DFT results

Crystal & Symmetry & Case & expt. & Theory & Remark & Result \\
\hline
hexagonal VSn$_{2}$ & P6$_{4}$22, No. 181 & (0001) face, 7.3 Å thin film & - & GGA-PBEsol & - & electronic density of states near the Fermi level (within about 0.2 eV) 1.163 states/eV per atom; spin polarization near the Fermi level 38.26 %; max. atomic spin moment m$_{s}$ 2.159 μB \\
AgGaSTe & Cc & (010) surface, 12.7 Å film & - & GGA-PBEsol & - & EA 4.1 eV \\
orthorhombic osmium disilicide & Cmce, No. 64 & (0 0 1) face, 10.3 Å thin film & bulk OsSi2 (orthorhombic, Cmce): band gap = 1.4 eV & HSE & - & theoretical E$_{gap}$ 0.0 eV \\
tetragonal MgRh$_{4}$Al$_{3}$ & P4/mmm, No. 123 & neutral $\mathrm{He_{i}}$ defect, supercell size: 32 atoms & - & HSEsol & - & electronic density of states near the Fermi level (within about 0.4 eV) 0.150 states/eV per atom \\
tetragonal cerium niobate & I4$_{1}$/a, No. 88 & (0 0 1) face, 5.6 Å thin film & - & r²SCAN & doubtful: it includes the strain energy of another functional's geometry & E$_{surf}$ 0.7 J/m^2 \\
RbKSe5 & Cm & neutral Se vacancy (5-fold site), 28-atom cell & - & DD-RSH-CAM & - & theoretical width of the largest electronic gap close to E$_{F}$ 1.901 eV; theoretical energy gap between occupied and unoccupied states 1.901 eV \\
monoclinic Pd$_{2}$InF$_{8}$ & C2/m, No. 12 & neutral $\mathrm{v_{F}}$ defect (site 3 of 3), supercell size: 33 atoms & - & GGA-PBEsol & doubtful: the average over energy may be far from the value at the Fermi level itself, and can even change the other way & electronic density of states near the Fermi level (within about 0.4 eV) 0.269 states/eV per atom \\
Sc4Pd2NiZn & R-3m & Cd substituting for Zn, 1 in 4 & - & r2SCAN+SOC & - & electronic density of states near the Fermi level (within about 0.4 eV) 0.670 states/eV per atom \\
orthorhombic Ag$_{2}$Cu$_{7}$Al$_{3}$ & Imm2, No. 44 & - & - & EAM (force field) & - & Voigt–Reuss–Hill shear modulus 23.54 GPa; VRH Young's modulus 65.81 GPa; Poisson's ratio (Voigt–Reuss–Hill average) 0.398; polycrystalline longitudinal sound velocity 4.399 km s⁻¹; shear sound speed (polycrystalline) 1.811 km s⁻¹; θ$_{D}$^el 251.4 K \\
rhombohedral Ca$_{3}$Co$_{2}$O$_{6}$ & R$\bar{3}$c, No. 167 & $\mathrm{Mg_{Co}}$ defect (site 1 of 2), on 1 of 8 sublattice sites & - & HSE & - & theoretical energy gap between occupied and unoccupied states 1.752 eV; M$_{tot}$ per cell 13 μB; max. atomic spin moment m$_{s}$ 3.024 μB \\
tetragonal Pt$_{4}$Pd$_{4}$Zn & I4/mmm, No. 139 & (1 1 0) face, 17.4 Å thin film & - & LDA & - & vacuum work function 5.5 eV \\
lutetium orthovanadate & - & (001)-cut slab, approximately 8 Å thick, indexed in the ordered unit cell, with Se on the outermost O sites & - & HSE12s & - & max. atomic spin moment m$_{s}$ 0.870 μB \\
rhombohedral lutetium oxybromide & R$\bar{3}$m, No. 166 & 2D sheet, 1-layer & - & optB88-vdW & - & E$_{vac}$ − E$_{VBM}$ 7.4 eV \\
cubic ordered Mg$_{0.75}$Zn$_{0.25}$O & P$\bar{4}$3m, No. 215 & $\mathrm{N_{O}}$ defect, on 1 of 16 sublattice sites & - & r²SCAN & - & substitution energy E$_{sub}$ 6.0 eV \\
CoTeO3 & Pnma & (001) surface, 7.9 Å film & - & r2SCAN+rVV10 & not the ground state & magnetic moment per atom 0.6 μB per atom \\
BaPdInSn2 & I4mm & - & - & GGA-PBEsol & without LO-TO splitting & highest phonon wavenumber at q = 0 (without LO–TO splitting) 179 cm⁻¹ \\
orthorhombic LaCeCoNiN & Imma, No. 74 & - & - & SevenNet-l3i5 (machine-learned potential) & - & bulk modulus 100 GPa \\
ZrSnTeS$_{3}$ & - & 2D sheet & - & AM05 & doubtful & vacuum work function 5.5 eV \\
orthorhombic RhCoNi$_{4}$Al$_{6}$ & Pmm2, No. 25 & neutral $\mathrm{v_{Ni}}$ defect (site 4 of 4), supercell size: 24 atoms & - & rMS-RPBEl & - & electronic density of states near the Fermi level (within about 0.4 eV) 0.406 states/eV per atom; spin polarization near the Fermi level 2.07 %; max. atomic spin moment m$_{s}$ 0.901 μB \\
trigonal Hf$_{3}$ZrS$_{7}$Se & P3m1, No. 156 & $\mathrm{I_{S}}$ defect (site 1 of 7), on 1 of 28 sublattice sites & - & PET-OMat-S+D3(BJ) (machine-learned potential) & - & substitution energy E$_{sub}$ 0.5 eV \\
hexagonal NbWMo$_{2}$Te$_{8}$ & P$\bar{6}$m2, No. 187 & $\mathrm{Sb_{Te}}$ defect (site 4 of 4), on 1 of 32 sublattice sites & - & r2SCAN+rVV10 & - & unit-cell parameter a 3.583 angstrom; lattice parameter c 27.95 angstrom; average of the 3 shortest interatomic distances from the doping site 2.744 angstrom; relative change in volume per atom -0.701 % \\
trigonal TiSnSe$_{4}$ & P$\bar{3}$m1, No. 164 & $\mathrm{Ta_{Ti}}$ defect, on 1 of 6 sublattice sites & - & HSE06+D3(BJ) & - & theoretical width of the largest electronic gap close to E$_{F}$ 0.201 eV; theoretical energy gap between occupied and unoccupied states 0.000 eV \\
Ca3TlN & Pm-3m & neutral Ca-on-Tl antisite, 40-atom cell & - & HSE & doubtful & electronic density of states near the Fermi level (within about 0.4 eV) 0.466 states/eV per atom \\
tetragonal Cr$_{2}$Fe$_{5}$ & I4/mmm, No. 139 & (0 0 1) face, 9.6 Å thin film & - & PBEsol+DMFT & - & largest long-lived d-shell local moment in the paramagnetic state 4.099 μB; largest equal-time local magnetic moment of any d shell 4.235 μB \\
trigonal BaInVF$_{6}$ & P3m1, No. 156 & - & - & optB88-vdW & - & max. atomic spin moment m$_{s}$ 1.807 μB \\
trigonal WAlO$_{4}$ & P$\bar{3}$m1, No. 164 & - & WAlO4 (C2/m): volume = 9.78 Å³/atom (diffraction) & SOGGA11 & - & mean atomic volume 17 A^3/atom \\
orthorhombic ordered W$_{3}$Se$_{1.5}$S$_{0.5}$ & Amm2, No. 38 & - & - & r2SCAN+rVV10 & - & electronic density of states near the Fermi level (within about 0.4 eV) 0.758 states/eV per atom \\
InNbO4 & P2/c & Cr substituting for In, 1 in 4 & - & PBEsol+DMFT & - & largest long-lived d-shell local moment in the paramagnetic state 2.950 μB; largest equal-time local magnetic moment of any d shell 3.084 μB \\
MnSnSb2O8 & Cmmm & - & - & GGA-PBEsol & not the ground state & electronic density of states near the Fermi level (within about 0.4 eV) 0.183 states/eV per atom; spin polarization near the Fermi level 64.76 %; Voigt–Reuss–Hill shear modulus 69.07 GPa; VRH Young's modulus 182.6 GPa; max. atomic spin moment m$_{s}$ 3.898 μB; Poisson's ratio (Voigt–Reuss–Hill average) 0.322 \\
monoclinic SnGe$_{13}$ & Cm, No. 8 & neutral $\mathrm{v_{Ge}}$ defect (site 5 of 13), in the germanium-rich limit, using a cell of 42 atoms & - & r²SCAN & doubtful & defect formation energy 2.7 eV \\
tetragonal Ti$_{5}$RhPd$_{4}$ & P4/mmm, No. 123 & (1 1 0) face, 8.0 Å thin film & - & HSE & - & theoretical E$_{gap}$ 0.0 eV \\
orthorhombic Sr$_{3}$Sn$_{5}$ & Cmcm, No. 63 & - & - & LDA & doubtful: it includes the strain energy of another functional's geometry & enthalpy of formation -0.6 eV atom⁻¹ \\